Computed values

Crystal & Space group & Case & Functional & Remark & Result \\
\hline
TlCu(SO4)(OH) & P21/m & - & r2SCAN+U+rVV10 & the magnetic order is undecided & largest atomic moment 0.74 μB; magnetisation 0.10 T; lead of parallel spins over the best other order 0.0 meV per magnetic atom \\
antifluorite Li2O & - & neutral oxygen vacancy & DFT-r2SCAN & - & energy of a vacancy of the most electronegative element 7.27 eV; change of the net moment by a vacancy 0.00 μB \\
BaSr3HfSnO7S & C2/m, monoclinic & - & DFT-HSE06 & - & theoretical least direct gap 4.42 eV \\
Y2CO & I41/amd & (101) surface & DFT-r2SCAN & - & surface energy 1.3 J/m2 \\
Ba3Si2O5Br4 & P4212 & - & an estimate of Ce³⁺'s light (PBEsol ΔSCF and a learned potential's force constants) & in a strongly distorted host & estimated Stokes shift of Ce³⁺ 0.18 eV; estimated width of each of Ce³⁺'s two emission bands at 300 K 161 meV \\
AlCrTa2O8(010) surface & Imm2, orthorhombic & - & DFT-r2SCAN & - & ionization energy 6.5 eV \\
SrPbTe2 & P4/mmm, tetragonal & - & r2SCAN+rVV10 & - & shear modulus 23 GPa; Young's modulus 58 GPa \\
KRh4Ga5 & P4/nmm, tetragonal & - & r2SCAN+rVV10 & - & bulk modulus 33 GPa \\
antiperovskite Rb3AuO & - & - & DFT-HSE06 & - & theoretical band gap 1.0 eV \\
GeAs2Se4(0001) surface & R-3m, rhombohedral & - & r2SCAN+rVV10 & - & ionization energy 5.4 eV \\
V5O4(40-1) surface & C2/m, monoclinic & - & DFT-r2SCAN & - & surface energy 1.4 J/m2 \\
Ge2Nb9S6 & P-62m, hexagonal & - & DFT-r2SCAN & - & shear modulus 51 GPa; Young's modulus 135 GPa \\
beta-Mn-type Mo3Al2C(111) surface & - & - & DFT-r2SCAN & - & surface energy 2.3 J/m2 \\
NiPtSi2 & Pmn21, orthorhombic & hydrogen in an interstitial position & DFT-r2SCAN & - & change of the cell's net moment with one H atom added 0.00 μB \\
In2SiO5 & P-1, triclinic & - & DFT-HSE06 & - & theoretical band gap 4.1 eV \\
Ta2CuGeSi2As & P4/nmm, tetragonal & - & DFT-r2SCAN & - & volume 15 Å³/atom \\
Na4Li2PtAs4 & P4/mnc & - & r2SCAN+rVV10 & - & density 4.98 g/cm³; energy above competing phases 155 meV/atom; cohesive energy 2.86 eV/atom \\
Ti6SiS14 & R-3, rhombohedral & - & HSE06+D3 & - & density 3.07 g/cm³; energy above competing phases 72 meV/atom \\
Ti16Cu11P16S8 & P-3m1 & - & DFT-r2SCAN & - & density 4.69 g/cm³; energy above competing phases 64 meV/atom; cohesive energy 4.79 eV/atom; states at Fermi level 0.38 per eV per atom \\
Fe5Ge3B & P63/mcm, hexagonal & - & DFT-r2SCAN & - & density 8.23 g/cm³; cohesive energy 4.54 eV/atom; states at Fermi level 0.457 per eV per atom \\
ordered CaSe0.5S0.5 & Pmmn, orthorhombic & - & evGW0 from r2SCAN & - & least direct gap by evGW0 4.71 eV \\
Zr2Mn3Al9 & Cmcm, orthorhombic & - & DFT-r2SCAN & - & formation energy -0.4 eV/atom \\
MgRe2Al & P4mm, tetragonal & - & DFT-PBEsol & - & formation energy 0.0 eV/atom \\
SrPd7BrF15 & R3, rhombohedral & - & r2SCAN0 & the magnetic order is undecided & net magnetic moment 0.1 μB/atom \\